Within r2SCAN meta-GGA, BC5Na (Pm) is found to have an E_f of -0.11 eV/atom.
Within r2SCAN+U, LiO4V2 (Imma) is found to have a mass per unit volume of 4.07 g/cm3 and an energy above the convex hull of competing phases of 21 meV per atom.
Within GGA-PBEsol, AcBa2NbO6 (Fm-3m) is found to have a mass per unit volume of 6.80 g/cm3.
KLiB2O4 (Pmn21) was studied in HSE06 hybrid DFT, where its calculated min. direct gap equals 6.34 eV, its mass per unit volume equals 2.25 g/cm3 and its energy above the convex hull of competing phases equals 47 meV per atom.
When GaS (P63/mmc) is measured, the volume is 21.57 Å³/atom (diffraction). Within GGA-PBE, 2H-gallium(II) sulfide is found to have a V/N of 25.4 Å³/atom.
Measurements on WO3 (P21/c) find a volume of 13.22 Å³/atom (diffraction). pyrochlore-type tungsten trioxide was studied in GGA-PBE, where its V/N equals 17.2 Å³/atom.
Cl2IrTh2 (P-3m1) (compare: mixture) was studied in BEEF-vdW, where its energy of formation ΔE_f at the BEEF-vdW level equals -1.614 eV/atom, its BEEF-vdW ensemble standard deviation of the formation energy equals 0.208 eV/atom, its ensemble error estimate for the energy with respect to the mixture of competing phases equals 41 meV per atom and its fraction of ensemble samples in which its formation from the competing phases is energetically favourable equals 71 %.
Within r2SCAN meta-GGA, NaPdAs (P63/mmc) is found to have an E_f of -0.37 eV/atom.
Within r2SCAN fit to orders, LiCuFe2S4 (P-1) (transition: Néel) is found to have a Weiss constant from a fit to ordered spin states of -1599 K.
Br7CuLiNb (C2/m) was studied in r2SCAN+rVV10, where its V/N equals 27.0 Å³/atom.
NiHAsO4·H2O (Cmc21) was studied in r2SCAN+U, where its V/N equals 11.1 Å³/atom.
Within an optimally tuned hybrid, LiO6ScSi2 pyroxene (C2/c) is found to have a calculated E_gap of 8.97 eV.